Computed values

CrS (P63/mmc), on the lattice of CrSe; HSE06 hybrid DFT; lowest ω_opt(Γ) (< 0 if imaginary): -878.6 cm-1
LaIBr2 (Cmc2_1); r2SCAN+D3(BJ); a: 4.294 Å; unit-cell parameter b: 13.46 Å; c-axis length: 9.596 Å; density ρ: 5.096 g/cc; average distance from each atom to its closest neighbor: 3.077 Å; shortest I–neighbor distance in the first coordination shell: 3.295 Å
CuAu-type InGaP2; DFT (PBEsol) (remark: doubtful: two programs disagree under PBEsol); lattice thermal conductivity (κ_xx + κ_yy + κ_zz)/3 at room temperature: 56.03 W/m·K; directionally averaged lattice thermal conductivity at room temperature without isotope scattering: 58.11 W/m·K
BaSiSe3 (C2/m); DFT (PBEsol); E_f: -1.13 eV per atom
BaOsAsO6 (P312); HSE06 hybrid DFT (remark: not the ground state); largest local spin magnetic moment μ_spin: 1.643 μB
ZrCu2Ga intermetallic (Fm-3m); DFT (PBEsol); mean atomic volume: 14.5 Å^3/atom
potassium strontium rhodium hydride KSrRhH6 (F-43m), +2% biaxial strain in the (110) plane; DFT (PBEsol); E_strained − E_unstrained: 2.058 meV per atom; mean in-plane stress (negative in compression): 1.288 GPa
vanadium molybdenum nitride VMoN (P4/nmm), on the lattice of NbMoN; r2SCAN meta-GGA (remark: without LO-TO splitting); highest optical phonon frequency at Γ: 547 cm-1
potassium copper hydride KCuH2 (I-42d); r2SCAN meta-GGA (remark: doubtful); electron effective mass: 0.41 mₑ
Cs2Sr2PBi (P4mm); r2SCAN+D3(BJ)+SOC; mean atomic volume: 43.5 Å^3/atom
calcium magnesium vanadium iodide CaMgVI6 (P312); rVV10; G_VRH: 9.10 GPa; aggregate Young's modulus Y (VRH): 23.54 GPa; maximum phonon frequency at Γ (simulation cell): 217.3 cm-1; largest local spin magnetic moment μ_spin: 2.728 μB; mixing energy relative to Mg2VI6 and Ca2VI6 in the P-31m structure: 3.932 meV per atom; VRH Poisson's ratio: 0.294
Fr4K2I5Br (C2/m); DFT (PBEsol); aggregate shear-wave velocity V_S: 1.033 km/s; Debye temperature Θ_D from the average sound velocity: 92.28 K
Rb2TeBr3Cl3 (Cm); MACE-MPA-0 (machine-learned potential); mean atomic volume: 36.3 Å^3/atom
fluorite-type CoSi2, +4.5% shear strain between [110] and [001]; r2SCAN meta-GGA; mean density of states in a window of roughly ±0.2 eV centred on E_F: 0.330 states/eV per atom; average Fermi velocity: 7.610 10⁵ m/s; E_strained − E_unstrained: 8.244 meV per atom; shear component of the stress tensor: 4.547 GPa
magnesium indium hafnium oxide MgIn2HfO6 (R3); SevenNet-l3i5 (machine-learned potential) (remark: without LO-TO splitting); highest optical phonon frequency at Γ: 635 cm-1
Ge2NiF6 (P-3); r2SCAN+rVV10 (remark: doubtful); E_f: -2.16 eV per atom
CoAg4Sn intermetallic (C2/m); GAM; mean density of states in a window of roughly ±0.2 eV centred on E_F: 0.762 states/eV per atom; spin polarization near E_F: -59.47 %; largest local spin magnetic moment μ_spin: 1.824 μB
antifluorite Mg2Si, +3% biaxial strain in the (110) plane; mBEEF; E_strained − E_unstrained: 16.48 meV per atom; mean in-plane stress (negative in compression): 4.007 GPa
Pd5SbGe (P4/mmm); DFT (PBEsol); E_f: -0.48 eV per atom
scandium rhodium telluride ScRhTe (F-43m); PET-MAD-S 1.6+D3(BJ) (machine-learned potential); mean atomic volume: 20.4 Å^3/atom
ScPtRh2 (P4/mmm), at 10 GPa; DFT (PBEsol); lowest ω_opt(Γ) (< 0 if imaginary): 164.9 cm-1
H-LaBO3 (P2_1/m); DFT (PBEsol); mean atomic volume: 12.6 Å^3/atom; vs measured: volume 12.86 Å³/atom (diffraction)
Zn5STe4 (R3m); DFT (PBEsol); Debye temperature Θ_D from the average sound velocity: 237.7 K
Cu2In intermetallic (Cmcm), at 2 GPa; r2SCAN meta-GGA (remark: without LO-TO splitting); highest optical phonon frequency at Γ: 220 cm-1
sodium sulfide NaS (P-1); r2SCANh; calculated band gap: 2.76 eV
alpha-VIr (Cmmm), -0.5% uniaxial strain along [100]; HSE06 hybrid DFT; mean density of states in a window of roughly ±0.2 eV centred on E_F: 0.143 states/eV per atom; E_strained − E_unstrained: 0.513 meV per atom; σ (uniaxial, tension positive): -2.355 GPa
lithium zinc aluminum oxide LiZn2AlO4 (I-42m); HSE06 hybrid DFT; calculated smallest direct gap: 4.321 eV
PdSiS4 (P-1); rVV10; mean atomic volume: 19.1 Å^3/atom
In3Au4Sn intermetallic (Im-3m); r2SCAN meta-GGA; density ρ: 12.33 g/cc; average distance from each atom to its closest neighbor: 3.013 Å; a: 6.959 Å; average distance from the In site to its 8 nearest neighbors: 3.013 Å
K2BeGeTe4 (I-4), +2% biaxial strain in the (001) plane; r2SCAN meta-GGA; E_strained − E_unstrained: 3.809 meV per atom; mean in-plane stress (negative in compression): 0.888 GPa
cesium zirconium chloride Cs2ZrCl6 (P-3m1), +1% uniaxial strain along [1-100]; HSE06 hybrid DFT; a: 7.466 Å; c-axis length: 6.220 Å; density ρ: 3.172 g/cc; average distance from each atom to its closest neighbor: 2.746 Å; shortest Zr–neighbor distance in the first coordination shell: 2.471 Å; longest Zr bond length in the first coordination shell: 2.474 Å; vs measured: unstrained Cs2ZrCl6 (cubic, Fm-3m): density 3.33 g/cm³
cadmium mercury zinc sulfide CdHg2ZnS4 (R3m); DFT (PBEsol) (remark: without LO-TO splitting); highest optical phonon frequency at Γ: 319 cm-1